Simulation summary

Formula	Space group	System	Theory	Result	measured
w-boron nitride	P6_3mc, No. 186	under biaxial strain of -3% in the (10-10) plane	non-SCC DFTB (tight binding)	strain energy 28.97 meV/atom; mean in-plane stress (negative in compression) -26.36 GPa	-
monoclinic MoCr3O8	P2/m, No. 10	-	PBEsol	enthalpy of formation -2.03 eV atom⁻¹	-
AlB2-type ThNi2	-	-	PBEsol	cell volume per atom 17.6 Å3/atom	volume 17.34 Å³/atom (diffraction)
rhombohedral Gd2Fe14Al3	R-3m, No. 166	-	PBE+U	unit cell dimension a 8.496 Å; c 12.64 Å	-
HfVO4	I-4m2	-	PBEsol	cell volume per atom 12.4 Å3/atom	-
cubic Ti3NbN4	Pm-3m, No. 221	-	r2SCAN	calculated bandgap 0.00 eV	-
MgCdZnTe3	P3m1	-	PBE	C13 23.68 GPa; C33 67.54 GPa; C44 12.75 GPa; polycrystalline Poisson's ratio ν (Hill average) 0.322; vL (polycrystal) 3.421 km s⁻¹; S-wave velocity of the polycrystalline material 1.752 km s⁻¹	-
tetragonal sodium iron arsenide	P4/nmm, No. 129	under biaxial strain of +2.4% in the (001) plane	PBEsol	electronic DOS in a window of about ±0.2 eV centered on the Fermi energy 0.484 states/eV per atom; strain energy 7.410 meV/atom; mean in-plane stress (negative in compression) 2.956 GPa	-
orthorhombic Ge2ZrTiO6	Pmm2, No. 25	-	LDA	calculated Eg (direct) 2.020 eV	-
tetragonal silver tetrafluoroaurate	I4/mcm, No. 140	under biaxial strain of -1% in the (001) plane	r2SCAN	unit cell dimension a 5.647 Å; c 10.90 Å; ρ_calc 7.281 g/cm^3; average nearest-neighbor distance 2.048 Å; shortest Ag–neighbor distance in the first coordination shell 2.478 Å; maximum first-shell bond length around silver 2.478 Å	unstrained AgAuF4 (I4/mcm): a = 5.791, c = 10.817 Å (diffraction)
rhombohedral CoPd	R-3m, No. 166	-	RPBE	electronic DOS in a window of about ±0.2 eV centered on the Fermi energy 1.155 states/eV per atom; mean magnitude of the group velocity on the Fermi surface 3.413 10⁵ m/s; spin polarization near EF -75.70 %; maximum atom-resolved spin moment 1.938 Bohr magnetons	CoPd (alloy, Fm-3m): ordered moment 2 μB (for Co, neutron diffuse scattering)
monoclinic Li4InVO6	Cm, No. 8	under biaxial strain of -1% in the (001) plane	PBE	strain energy 0.691 meV/atom; mean in-plane stress (negative in compression) -0.931 GPa	-
orthorhombic bromine trifluoride	Cmc2_1, No. 36	under biaxial strain of +1% in the (001) plane	PBE+D3(BJ)	cell volume per atom 17.2 Å3/atom	unstrained BrF3 (Cmc21): volume 16.07 Å³/atom (diffraction)
B20 nickel monosilicide	-	-	PBE	ρ_calc 6.227 g/cm^3; average nearest-neighbor distance 2.370 Å; unit cell dimension a 4.524 Å; average Ni-site bond length (13 nearest neighbors) 2.591 Å	NiSi (Pnma): density 5.927 g/cm³ (X-ray)
rhombohedral AlB3N2Sb2	R3m, No. 160	-	PBEsol	electronic DOS in a window of about ±0.2 eV centered on the Fermi energy 0.117 states/eV per atom	-
rhombohedral Si2CGe	R3m, No. 160	under biaxial strain of +1% in the (0001) plane	PBE	unit cell dimension a 3.493 Å; c 17.77 Å; ρ_calc 3.736 g/cm^3; average nearest-neighbor distance 2.051 Å; shortest C–neighbor distance in the first coordination shell 1.915 Å; maximum first-shell bond length around carbon 2.088 Å	-